B2NP (I-42d), +1% uniaxial strain along [100] by r²SCAN-L => mean atomic volume 8.7 Å3/atom
TaNbSi (Fmmm) by DFT (PBEsol) => bulk modulus B0 215 GPa
CaAu2GaGe (I4mm), on the lattice of CaRh2GaGe by r²SCAN+D3(BJ) => theoretical band gap 0.00 eV
HfTiMnCo (P4mm) by HSE03 => theoretical band gap 0.00 eV
GaAlB3N5 (R3m) by HSEsol => transverse wave speed cT in a polycrystalline solid 6.459 km s⁻¹, θD from the mean sound velocity 1082 K
ordered Mg0.5Cd0.5Se (Cm) by DFT-LDA => formation enthalpy -0.85 eV/atom
cubic LaH2, +1% biaxial strain in the (110) plane by DFT (PBEsol) => electrical resistivity at 300 K 16.3 micro-ohm cm; vs measured: unstrained LaH2 (Fm-3m): resistivity = 30 μΩ cm (295 K)
In5NP4 (R3m) by DFT (PBEsol) => mean atomic volume 23.3 Å3/atom
As3GaN4 (P-4m2) by DFT (r2SCAN) => density ρ 5.250 g/cc, average nearest-neighbour interatomic distance 1.981 Å, unit cell dimension a 3.252 Å, unit cell dimension c 10.48 Å, ⟨dNN⟩ (As site, 4-fold coordination) 2.167 Å
CaTi2Au3 (P4/mmm) by SevenNet-0 (machine-learned potential) => mean atomic volume 19.5 Å3/atom
Zn2Sn2Bi3As (C2) by DFT (PBEsol) => mean separation ⟨d⟩ between bismuth and its 4 closest neighbors 2.815 Å
Cu2PbSe2Te (Imm2) by DFT (PBEsol) => lowest Γ-point phonon frequency excluding acoustic modes (imaginary reported as negative) 33.41 1/cm